First-principles data

At the DFT-PBEsol level, PdGeTe (space group F-43m) (remark: doubtful) shows a resistivity ρ at 300 K of 23.4 uOhm cm. According to DFT (r2SCAN), Ag2Cu3 (space group R-3m) has a resistivity ρ at 300 K of 4.3 uOhm cm. According to DFT (r2SCAN), YAgSi (space group P63mc) (in the unit cell of YAgGe) (remark: doubtful) has a resistivity ρ at 300 K of 50.5 uOhm cm. When AlAu (monoclinic B31, P21/m) is measured, the resistivity is 12.4 μΩ cm. At the DFT (r2SCAN) level, AlAu (space group P-6m2) (3/3 superlattice) shows a resistivity ρ at 300 K of 10.5 uOhm cm. When unstrained OsB2 (orthorhombic, Pmmn) is measured, the resistivity is 36 μΩ cm (ceramic, 300 K, four-probe ac resistivity). At the DFT (r2SCAN) level, RuB2-type osmium diboride (+2% (001) biaxial strain, out-of-plane dimension fixed) shows a resistivity ρ at 300 K of 33.3 uOhm cm. In experiments on unstrained Hf (hcp, P63/mmc), the resistivity is 30.6 μΩ cm. According to DFT-PBEsol, alpha-hafnium (+1% equibiaxial strain in (10-10)) has a resistivity ρ at 300 K of 31.6 uOhm cm. According to DFT-PBEsol, HfTi3C2N2 (space group I4/mmm) has a resistivity ρ at 300 K of 17.8 uOhm cm. According to DFT (r2SCAN), HfZrMoN3 (space group P63mc) (remark: doubtful) has a resistivity ρ at 300 K of 167.5 uOhm cm. At the DFT-PBEsol level, TaNbW3 (space group I4mm) shows a resistivity ρ at 300 K of 4.5 uOhm cm. According to DFT (r2SCAN), Ni5ZnAl2 (space group Cmmm) has a resistivity ρ at 300 K of 12.4 uOhm cm. According to DFT (r2SCAN), LaZn3Ga (space group I4mm) has a resistivity ρ at 300 K of 16.9 uOhm cm. At the DFT-PBEsol level, TiTa2W3 (space group P2/m) shows a resistivity ρ at 300 K of 13.7 uOhm cm. According to DFT (r2SCAN), Mg3TaIr4 (space group P4/mmm) has a resistivity ρ at 300 K of 4.4 uOhm cm. According to DFT (r2SCAN), Zr3ON (space group R32) has a resistivity ρ at 300 K of 85.8 uOhm cm. According to DFT (r2SCAN), Mg2ScPd3 (space group P4/mmm) has a resistivity ρ at 300 K of 7.6 uOhm cm. At the DFT-PBEsol level, Ta2Mo3Ni (space group R-3m) (in the unit cell of Ta2V3Ni) shows a resistivity ρ at 300 K of 45.2 uOhm cm.